Q: What does MACE-MPA-0 (machine-learned potential) give for HfMoNbN3 (Imm2) (at 16 GPa)?
A: The mean atomic volume is 10.6 A^3/atom.

Q: What does DFT (PBE) give for CuAu-I ordered In0.5Ga0.5As (+3% uniaxial strain along [110])?
A: The mean atomic volume is 26.9 A^3/atom.

Q: What does DFT (PBEsol) give for AuCdSn2 (P-3m1) (+1.5% biaxial strain in the (10-10) plane)?
A: The mean atomic volume is 24.8 A^3/atom.

Q: What does DFT (PBEsol) give for ordered Ge0.75Si0.25 (C2/m) (-2% biaxial strain in the (001) plane)?
A: The mean atomic volume is 21.6 A^3/atom.

Q: What does rev-vdW-DF2 give for MoTi2NbN4 (P2/m)?
A: The mean atomic volume is 10.0 A^3/atom.

Task: estimate the DFT-LDA result for Sc3InN4 (C2/m) (-1% biaxial strain in the (001) plane).
Answer: mean atomic volume 11.1 A^3/atom

Task: estimate the PET-OMat-S (machine-learned potential) result for CdFeOS (R3m) (-1.5% uniaxial strain along [0001]) (remark: doubtful: it relaxed to a cell whose proportions differ from the given one's by over 8%).
Answer: mean atomic volume 15.2 A^3/atom

Task: estimate the DFT-LDA result for ordered Al0.25In0.75N (Pm-3m).
Answer: mean atomic volume 11.5 A^3/atom

Q: What does DFT (PBEsol) give for InAl2N3 (P3m1)?
A: The mean atomic volume is 12.1 A^3/atom.

Task: estimate the DFT (PBEsol) result for GeSi2O6 (C2) (-1.6% uniaxial strain along [001]).
Answer: mean atomic volume 13.0 A^3/atom

Q: What does Stillinger-Weber (force field) give for HgZnSeTe (P3m1)?
A: The mean atomic volume is 27.7 A^3/atom.

Task: estimate the SCC-DFTB (tight binding) result for Ag (at 6 GPa).
Answer: mean atomic volume 18.3 A^3/atom
When Ag (Fm-3m) at ambient pressure is measured, the volume is 17.05 Å³/atom (293 K, diffraction).